First-principles data

crystal & symmetry & functional & result & observed \\
\hline
YbAlSi & Cmcm & r²SCAN & ρ 6.54 g/cm^3; signed distance to the hull of all other phases (positive above) 20 meV/atom; cohesive energy 3.96 eV/atom; DOS at the Fermi level 0.81 per eV per atom & - \\
MgMo$_3$SeS$_3$ & P1, triclinic & r²SCAN & formation enthalpy -0.94 eV/atom & - \\
Ba2CuSi & P63/mmc & PBEsol with the coupling to phonons & electronic heat capacity coefficient γ$_{el}$ 13.68 mJ/(mol K²) & - \\
AgIrO$_2$ & R$\bar{3}$m, rhombohedral & HSE & calculated band gap E$_g$ 1.60 eV & - \\
WO3 & P31m & r²SCAN+U & mean atomic volume 15.1 A^3/atom & WO3 (P21/c): volume = 13.22 Å³/atom (diffraction) \\
CaPt3O6 & Cmmm & r²SCAN+rVV10 & formation enthalpy -1.28 eV/atom & - \\
RbGeI$_3$ & Cc, monoclinic & r²SCAN+rVV10 & mean atomic volume 39.2 A^3/atom & RbGeI3 (Pm-3m): volume = 43.07 Å³/atom (diffraction) \\
Hf4Al11Si & Pmmm & r²SCAN+rVV10 & formation enthalpy -0.42 eV/atom & - \\
La$_2$LuYSb$_2$ & P$\bar{4}$m2, tetragonal & r²SCAN & ρ 7.03 g/cm^3; signed distance to the hull of all other phases (positive above) 24 meV/atom; cohesive energy 4.57 eV/atom; DOS at the Fermi level 0.73 per eV per atom & - \\
KTaO$_3$ & Pm$\bar{3}$m, cubic & r²SCAN & high-frequency dielectric constant 4.91; min. optical phonon freq. -20 cm^-1; top of the phonon spectrum at Γ with the LO–TO correction applied 798 cm^-1; refractive index for light polarised along the slowest principal axis 2.22; largest principal Born effective charge of Ta 8.55 e & electronic permittivity = 4.3 (single crystal, infrared reflectivity) \\
Y$_2$PBr$_2$ & P$\bar{3}$m1, trigonal & rev-vdW-DF2 & formation enthalpy -1.86 eV/atom & - \\
Y$_2$MgRu$_2$ & Immm, orthorhombic & r²SCAN & mean imaginary relative permittivity ε″ due to interband transitions in the 800–2500 nm range 32.2; average 700–1350 nm optical absorption per particle volume for a small spherical nanoparticle in water 5.1 μm² per μm³; average 400–700 nm optical absorption per particle volume for a small spherical nanoparticle in water 15.4 μm² per μm³ & - \\
delafossite CuAlO$_2$ & R$\bar{3}$m, rhombohedral & DD-r²SCANH with spin-orbit coupling & excess of the smallest direct bandgap over the fundamental bandgap at the DD-r2SCANH level 0.51 eV & - \\
Ta$_2$O$_4$ICl & Amm2, orthorhombic & r²SCAN+rVV10 & ρ 7.02 g/cm^3; signed distance to the hull of all other phases (positive above) 9 meV/atom; cohesive energy 6.38 eV/atom & - \\
BaAuPb$_3$ & I4mm, tetragonal & r²SCAN & formation enthalpy -0.47 eV/atom & - \\
K$_2$PdP$_2$ & Cmcm, orthorhombic & r²SCAN+rVV10 & mean atomic volume 25.7 A^3/atom & volume = 26.05 Å³/atom (diffraction) \\